First-principles data

Compound; Space group; System; experiment; Theory; Remark; Calculated minimum vertical band gap [eV]
3C-SiC; -; -; smallest direct gap = 6.0 eV (3C, 298 K); hybrid DFT (HSE06); -; 5.682
CaF2; Pnma; -; CaF2 (fluorite, Fm-3m): smallest direct gap = 11.7 eV (single crystal, Γ15-Γ1 interband transition, above exciton peak, reflection spectra); PBE0@PBE; -; 10.43
InGa5Te6; -; two-dimensional (2D) nanosheet, +2.4% biaxial strain in its plane; -; DFT (LDA); -; 1.342
Na3AsP2H18; P-3m1; +1.5% biaxial strain in the (10-10) plane; -; revPBE+D3; doubtful: the gap is so narrow that the bands may be crossed or inverted; 0.713
Bi2Se3; -; two-dimensional (2D) nanosheet; -; DFT (PBE); -; 1.271
Si4Ge2As3P3; -; two-dimensional (2D) nanosheet; -; DFT (PBE); -; 1.788
SnPt2S6; P-3m1; +2% biaxial strain in the (0001) plane; -; hybrid DFT (HSE06); -; 1.582
SnSiO4; Cmmm; -; -; GW (G0W0@LDA); -; 4.330
NaBaCeAsO6; F-43m; -; -; hybrid DFT (HSE06); -; 3.687
α-CsPbI3; Pm-3m; at 2 GPa; -; HSE06@PBE; -; 1.440
ReO3-type WO3; -; -0.5% biaxial strain in the (001) plane; unstrained WO3 (P21/c): smallest direct gap = 3.5 eV (direct optical gap, photoelectrochemical); PBE0@PBE; -; 3.818
orthorhombic LaTaO4; -; +3% biaxial strain in the (001) plane; -; DFT (PBE); -; 3.405
Zn4S3O; P3m1; -; -; hybrid DFT (HSE06); -; 2.031
tetragonal PbTiO3; -; +2.4% biaxial strain in the (001) plane; -; GW (G0W0@LDA); -; 3.231
CdZnS2; P-4m2; -; -; HSE06@PBE; -; 2.344
perite (PbBiO2Cl); -; +6.75% shear strain between [010] and [001]; PbBiO2Cl (Cmcm): optical gap = 2.45 eV (at an unstated temperature, by diffuse reflectance, on a powder); hybrid DFT (HSE06); -; 3.103